DFT results

Compound & Case & Method & Work function Φ [eV] & experiment \\
\hline
body-centered cubic Ta & (110) surface, 18.6-Å-thick slab & r²SCAN & 4.86 & work function 4.8 eV (bcc, (110) face) \\